DFT results

Ir$_{2}$LaPa (space group Pmmn)
functional: r2SCAN meta-GGA
formation energy: -0.9 eV/atom

HgO$_{2}$Zn (space group P6$_{3}$/mmc)
functional: r²SCAN+rVV10
formation energy: -1.0 eV/atom

Cs$_{2}$O$_{2}$Sn (space group P2$_{1}$/m)
functional: vdW-DF-cx
formation energy: -1.5 eV/atom

GeNi$_{6}$Si$_{2}$ (space group P$\bar{6}$2c)
functional: r2SCAN meta-GGA
formation energy: -0.4 eV/atom

Bi$_{2}$Hf$_{4}$NaOs (space group I4/mcm)
functional: r2SCAN meta-GGA
formation energy: -0.3 eV/atom

PrZrN2 (space group R-3m)
functional: r2SCAN meta-GGA
formation energy: -1.7 eV/atom

K8(O2)(PO4)2 (space group C2/m)
functional: r2SCAN meta-GGA
formation energy: -2.1 eV/atom

CsTe$_{3}$YZn (space group Cmcm)
functional: r²SCAN+rVV10
formation energy: -1.3 eV/atom

CaH$_{6}$K$_{2}$Ru (space group Fm$\bar{3}$m)
functional: r²SCAN+rVV10
formation energy: -0.4 eV/atom

TaS3 (space group P21/m)
functional: rev-vdW-DF2
formation energy: -0.9 eV/atom

P$_{2}$Sr$_{2}$Th (space group P$\bar{3}$m1)
functional: r²SCAN+rVV10
formation energy: -1.3 eV/atom

theta-tantalum mononitride
functional: r²SCAN+rVV10
formation energy: -1.4 eV/atom
measured: TaN (phase not stated): formation enthalpy -242.62 kJ/mol (298 K)

bismuth tantalate (BiTaO$_{4}$) (space group P$\bar{1}$)
functional: r2SCAN meta-GGA
formation energy: -2.4 eV/atom

ClMgSi (space group P$\bar{3}$m1)
functional: r²SCAN+rVV10
formation energy: -0.9 eV/atom

NSc$_{3}$Sn (space group Pm$\bar{3}$m)
functional: r2SCAN meta-GGA
formation energy: -1.3 eV/atom

CuSb$_{2}$Ti$_{5}$ (space group I4/mcm)
functional: r2SCAN meta-GGA
formation energy: -0.4 eV/atom

Au$_{2}$Li$_{2}$Na (space group P4/mbm)
functional: r2SCAN meta-GGA
formation energy: -0.4 eV/atom

Ba$_{2}$O$_{7}$Pa$_{2}$ (space group Fd$\bar{3}$m)
functional: r2SCAN meta-GGA
formation energy: -3.6 eV/atom

B$_{4}$Co$_{4}$La (space group P4$_{2}$/n)
functional: r2SCAN meta-GGA
formation energy: -0.4 eV/atom

Cl$_{2}$NbS$_{2}$ (space group C2/m)
functional: HSE06+D3
formation energy: -1.2 eV/atom

F$_{4}$K$_{2}$Pt (space group C2/m)
functional: r²SCAN+rVV10
formation energy: -2.3 eV/atom

As$_{2}$BaMo$_{2}$ (space group I4/mmm)
functional: r2SCAN meta-GGA
formation energy: -0.6 eV/atom

Be$_{2}$Ir$_{3}$Ni$_{2}$Pt$_{2}$ (space group I4/mmm)
functional: DFT (PBE)
formation energy: -0.2 eV/atom

MgPdPt (space group Cmmm)
functional: r2SCAN meta-GGA
formation energy: -0.6 eV/atom

MgNiSi (space group Pnma)
functional: r2SCAN meta-GGA
formation energy: -0.4 eV/atom

C$_{8}$Cs$_{3}$ (space group R$\bar{3}$m)
functional: r²SCAN+rVV10
formation energy: -0.1 eV/atom

Br$_{2}$ClCu$_{3}$ (space group C2/m)
functional: r²SCAN+rVV10
formation energy: -0.4 eV/atom

CaLu$_{2}$Se$_{4}$ (space group R$\bar{3}$m)
functional: HSE06+D3
formation energy: -2.1 eV/atom

gadolinium phosphide (GdP) (space group Fm$\bar{3}$m)
functional: r2SCAN meta-GGA
formation energy: -1.8 eV/atom

Cd3Zn2Cl10 (space group R-3m)
functional: r2SCAN meta-GGA
formation energy: -1.3 eV/atom

DyCo2Si2 (space group I4/mmm)
functional: r2SCAN meta-GGA
formation energy: -0.8 eV/atom

Rh2O3(II)-type indium(III) oxide
functional: r2SCAN meta-GGA
formation energy: -1.8 eV/atom
measured: In2O3 (Ia-3): formation enthalpy -925.8 kJ/mol, or -1.919 eV/atom (298 K, Kubaschewski thermochemical tables)